DFT results

- TiTaC2 (P-3m1): DFT (r2SCAN) volume 10.7 Å³ per atom
- NbRuSi (P4/nmm): rMS-RPBEl volume 15.2 Å³ per atom
- scandium indium sulfide ScInS2 (P63/mmc), (0001) plane strained biaxially by -4.5%: r²SCAN+rVV10 volume 20.7 Å³ per atom
- barium nickel trioxide (P63mc): DFT-PBEsol volume 13.0 Å³ per atom [measured: volume 13.20 Å³/atom (diffraction)]
- gallium bismuth antimonide Ga4BiSb3 (I4mm): rVV10 volume 27.4 Å³ per atom
- Zr2N (P-3m1): LAK volume 17.0 Å³ per atom
- rhombohedral barium metatitanate (R3m), (10-10) plane strained biaxially by +2%: PET-OMat-S (machine-learned potential) volume 13.9 Å³ per atom [measured: unstrained BaTiO3 (R3m): volume 12.84 Å³/atom (diffraction)]
- LiInS2 (R-3m): CAM-B3LYP volume 18.7 Å³ per atom [measured: LiInS2 (Pna21): volume 22.43 Å³/atom (diffraction)]
- GaS4Sb3Te2 (Cm): rVV10 volume 27.5 Å³ per atom
- intermetallic TiMo5 (P4/mmm): PET-MAD-S 1.6 (machine-learned potential) volume 15.8 Å³ per atom
- MgHfAg4 (Cmmm), at 6 GPa: r²SCAN+SOC volume 17.1 Å³ per atom
- intermetallic TaNi5 (F-43m), +1.2% uniaxial deformation along [111]: EAM (force field) volume 11.9 Å³ per atom